Computed values

orthorhombic BaCu2GeSe4 (I222, orthorhombic) | PET-MAD-S 1.6+D3(BJ) (machine-learned potential) | volume: 25.2 Å³/atom
orthorhombic WPdNi (Cmcm, orthorhombic) | HSE06 | volume: 13.4 Å³/atom
monoclinic CaZrGe2O7 (C2, monoclinic) | rigid-ion Morse (force field) | volume: 13.7 Å³/atom
orthorhombic Y6Zn3AlGa2 (Immm, orthorhombic) | PET-OMat-S (machine-learned potential) | volume: 22.9 Å³/atom
cubic NbTi2Mo (Fm-3m, cubic) | PBEsol | volume: 16.0 Å³/atom
hexagonal Pt5Al (P-62m, hexagonal) | PBEsol | volume: 14.8 Å³/atom
tetragonal yttrium dicarbide (I4/mmm, tetragonal), (001) in-plane biaxial strain of -2% | PET-OMat-S (machine-learned potential) | volume: 13.4 Å³/atom [experiment: unstrained YC2 (I4/mmm): volume = 13.95 Å³/atom (diffraction)]
tetragonal La3ZnIn2 (P4/mmm, tetragonal) | PBEsol | volume: 28.0 Å³/atom
monoclinic La2Sn2S3OCl2 (Pm, monoclinic) | MACE-MPA-0 (machine-learned potential) | volume: 31.1 Å³/atom
orthorhombic LiZrNO (Pmmn, orthorhombic) | PBEsol | volume: 10.8 Å³/atom
tetragonal Ga2SbBi (I-42d, tetragonal) | r2SCAN | volume: 30.4 Å³/atom
BaSrPtO3 (C2/m) | r2SCAN | volume: 16.4 Å³/atom
RaSrBr4 (R-3m), +1% biaxial strain in the (0001) plane | PBEsol | volume: 36.1 Å³/atom
CdZnSn (P63mc) | AM05 | volume: 22.1 Å³/atom
rhombohedral B2AsSb (R3m, rhombohedral), -3% strain applied along the [1-100] axis | PET-MAD-S 1.6 (machine-learned potential) | volume: 15.6 Å³/atom
orthorhombic PtPd3 (Cmmm, orthorhombic) | PBEsol | volume: 14.6 Å³/atom